Computed values

rock salt radium oxide | DFT-r2SCAN | calculated least direct gap: 2.24 eV
KP3I4 [P-1] | r2SCAN+rVV10 | volume: 35 Å³/atom
BeCoRh<sub>2</sub> [P4/mmm] | DFT-r2SCAN | density: 9.76 g/cm³ | energy above competing phases: 27 meV/atom | cohesive energy: 5.14 eV/atom | states at Fermi level: 0.64 per eV per atom
Rb2K4CdP2Te [R-3m] | DFT-r2SCAN | volume: 41 Å³/atom
C<sub>4</sub>MnNb<sub>4</sub> [I4/m] | DFT-r2SCAN | volume: 12 Å³/atom
CoSb<sub>2</sub>Sc<sub>3</sub>Zr<sub>3</sub> [P-62m] | DFT-PBEsol | volume: 21 Å³/atom
Hf<sub>2</sub>Te<sub>5</sub> [C2/m] | r2SCAN+rVV10 | formation energy: -0.8 eV/atom
Co3AsP [P21/m] | r2SCAN+rVV10 | volume: 12 Å³/atom
AlBiNaO<sub>6</sub>Os(02-21) [R3] | DFT-r2SCAN (remark: may be polar) | surface energy: 1.0 J/m2
CsCuTe<sub>4</sub> [P2<sub>1</sub>2<sub>1</sub>2<sub>1</sub>] | DD-r2SCANH with spin-orbit coupling | calculated band gap: 0.9 eV
NO<sub>5</sub>Ta [P-42<sub>1</sub>m] | r2SCAN+rVV10 | volume: 14 Å³/atom
KNbF6 [Fm-3m] | AFQMC on the volume (with the RPA's size correction) | volume by AFQMC: 22.86 Å³ per atom | correction by AFQMC to the volume: -2.9 %; vs experiment: KNbF6 (P-4c2): volume = 16.85 Å³/atom (diffraction)